Simulation summary

crystal & symmetry & case & experiment & functional & remark & result \\
\hline
Sn2Pb3Si3 & P3m1 & at 2 GPa & - & PBE+SOC & - & near-Fermi-level density of states (DOS, window half-width ≈ 0.2 eV) 0.269 states/eV per atom \\
1T-tin diselenide & - & at 1 GPa & SnSe2 (P-3m1) at ambient pressure: a = 3.81, c = 6.14 Å (single crystal); SnSe2 (trigonal, P-3m1) at ambient pressure: density 6.01 g/cm³ & PBE+D3(BJ) & - & length of lattice vector a 3.827 Å; unit-cell edge length c 5.871 Å; D$_{calc}$ 6.169 g/cm^3; average distance from each atom to its closest neighbor 2.724 Å; shortest Se–neighbor distance in the first coordination shell 2.724 Å; maximum distance from Se to its first-shell neighbors 2.724 Å \\
ordered Ge$_{0.125}$Si$_{0.875}$ & Pmm2, #25 & - & - & DFT (r2SCAN) & - & directionally averaged hole effective mass (harmonic mean) 0.206 m_0 \\
cesium silver bismuth fluoride Cs$_2$AgBiF$_6$ & Fm$\bar{3}$m, #225 & - & - & DFT (LDA) & - & volume per atom 18.9 Å3/atom \\
ZrSi$_2$O$_6$ & C222, #21 & -3% uniaxial strain along [010] & - & DFT-PBEsol & - & length of lattice vector a 5.208 Å; lattice constant b 9.622 Å; unit-cell edge length c 6.111 Å; D$_{calc}$ 2.640 g/cm^3; average distance from each atom to its closest neighbor 1.658 Å; shortest Zr–neighbor distance in the first coordination shell 1.944 Å \\
manganese telluride (MnTe) & P6$_3$/mmc, #194 & - & - & DFT-PBE & doubtful & near-Fermi-level density of states (DOS, window half-width ≈ 0.2 eV) 0.317 states/eV per atom \\
3R-tungsten disulfide & R3m, #160 & -1% biaxial strain in the (10-10) plane & unstrained WS2 (R3m): volume 17.74 Å³/atom (diffraction) & PBE+D3(BJ) & - & volume per atom 17.1 Å3/atom \\
iron cobalt sulfide FeCo$_2$S$_4$ & C2/m, #12 & - & - & PET-OMat-S (machine-learned potential) & without LO-TO splitting & maximum zone-center phonon frequency (no LO-TO splitting) 376 1/cm \\
mercury telluride (HgTe) & P3$_2$21, #154 & - & HgTe (phase not stated): band gap 0.0 eV (zero-gap material) & GW (G0W0@PBE) & - & calculated electronic band gap 0.64 eV \\
ordered InGa$_{0.5}$Al$_{0.5}$O$_3$ & R3, #146 & - & - & DFT-PBEsol & - & length of lattice vector a 5.209 Å; unit-cell edge length c 13.59 Å; D$_{calc}$ 6.588 g/cm^3; average distance from each atom to its closest neighbor 1.958 Å \\
Ge$_2$Bi$_2$Se$_5$ & P$\bar{3}$m1, #164 & - & - & rev-vdW-DF2 & - & calculated minimum vertical band gap 0.335 eV \\
ordered Hf$_{0.5}$Zr$_{0.5}$O$_2$ & Pmmn, #59 & -1% uniaxial strain along [100] & - & AM05 & - & average electron effective mass 0.87 m_0 \\
ruthenium silicide Ru$_7$Si$_4$ & P$\bar{6}$m2, #187 & - & - & rSCAN & - & volume per atom 14.1 Å3/atom \\
ZB indium phosphide & - & +2.4% biaxial strain in the (001) plane & unstrained InP (zincblende, F-43m): electron mass 0.077 m_e (300 K) & DFT (r2SCAN) & - & average electron effective mass 0.07 m_0 \\
ordered Sn$_{0.5}$Ge$_{0.5}$S & P4/mmm, #123 & - & - & DFT-PBE & - & bulk modulus 58 GPa \\
ordered In$_{0.5}$Ga$_{0.5}$As$_{0.5}$Sb$_{0.5}$ & Pmm2, #25 & -3% biaxial strain in the (001) plane & - & PET-MAD-S 1.6 (machine-learned potential) & - & strain energy per atom 12.81 meV per atom; mean in-plane stress σ$_∥$ (positive = tensile) -2.454 GPa \\
TaNbP2 & P-6m2 & - & - & PET-OMat-S (machine-learned potential) & - & G$_{VRH}$ 120.4 GPa; Hill Young's modulus E$_H$ 299.1 GPa; stiffness matrix element C11 278.4 GPa; stiffness matrix element C12 124.9 GPa; stiffness matrix element C13 131.1 GPa; stiffness matrix element C33 444.4 GPa \\
SnGeO4 & Cmmm & +1% biaxial strain in the (001) plane, other dimensions held & - & DFT-PBEsol & - & average distance from each atom to its closest neighbor 1.943 Å; shortest O–neighbor distance in the first coordination shell 1.905 Å; maximum distance from O to its first-shell neighbors 2.104 Å \\
niobium tin sulfide NbSnS$_4$ & C2/m, #12 & +0.8% biaxial strain in the (100) plane & - & PBE+D3(BJ) & - & near-Fermi-level density of states (DOS, window half-width ≈ 0.2 eV) 0.408 states/eV per atom; strain energy per atom 1.035 meV per atom; mean in-plane stress σ$_∥$ (positive = tensile) 1.050 GPa \\
Sn$_3$S$_4$Se$_2$ & - & 2D slab, +0.5% biaxial strain in its plane & - & DFT-PBEsol & - & average distance from each atom to its closest neighbor 2.605 Å; thickness t measured between outermost atomic centres 3.096 Å; shortest Se–neighbor distance in the first coordination shell 2.685 Å; maximum distance from Se to its first-shell neighbors 2.700 Å \\
1T-palladium ditelluride & - & +1% biaxial strain in the (0001) plane & - & DFT-PBE & - & near-Fermi-level density of states (DOS, window half-width ≈ 0.2 eV) 0.504 states/eV per atom; strain energy per atom 1.527 meV per atom; mean in-plane stress σ$_∥$ (positive = tensile) 1.081 GPa \\
ordered Mg$_{0.4}$Cd$_{0.6}$S$_{0.8}$Se$_{0.2}$ & Imm2, #44 & - & - & HSE06@PBE & - & calculated minimum vertical band gap 1.764 eV \\
InLiO & P4/mmm & - & - & MACE-MPA-0 (machine-learned potential) & - & lowest optical-branch frequency at the BZ center (negative for an imaginary mode) 84.89 1/cm \\
TaVCN & P3m1, #156 & +1.5% biaxial strain in the (10-10) plane & - & PET-OMat-S (machine-learned potential) & - & volume per atom 10.3 Å3/atom \\